Calculated properties

HfZrO4 [P-4m2], +4.5% biaxial strain in the (001) plane by GW (G₀W₀@PBE) → calculated energy band gap 4.86 eV
MgS [P63mc] by GW (G₀W₀@PBEsol) → calculated energy band gap 5.01 eV
InGaAlP3 [Cm], -0.8% biaxial strain in the (100) plane by r2SCAN+D3(BJ) → calculated energy band gap 1.72 eV
rock-salt PbTe [Fm-3m] by PBE0@PBE → calculated energy band gap 1.59 eV [observed: band gap 0.3 eV (approximate)]
SrHf2W2S6 [P4/mmm] by revPBE → calculated energy band gap 0.00 eV
WMoRu6 [P-6m2], +2% biaxial strain in the (0001) plane by r2SCAN+SOC → calculated energy band gap 0.00 eV
CdZnCl4 [C2/m], +1.5% shear strain between [010] and [001] by optB86b-vdW → calculated energy band gap 3.59 eV
rhombohedral BaTiO3, +1.2% biaxial strain in the (0001) plane by r2SCANh → calculated energy band gap 3.82 eV [observed: unstrained BaTiO3 (perovskite, P4mm): band gap 3.3 eV (approximate)]
Ga4Cl7 [R-3m], at 6 GPa by HSE06@PBE → calculated energy band gap 3.69 eV
Sn4S5Se3 [Cm], -2.4% uniaxial strain along [010] by HSE06@PBE → calculated energy band gap 1.03 eV [observed: unstrained SnS1.25Se0.75 (alloy, P-3m1): optical gap 1.71 eV (300 K, piezoreflectance)]
ZrMoN2 [P-6m2], -0.75% biaxial strain in the (0001) plane by DFT (PBE) → calculated energy band gap 0.00 eV
HfTiN2 [C2/m] by r2SCAN meta-GGA → calculated energy band gap 0.00 eV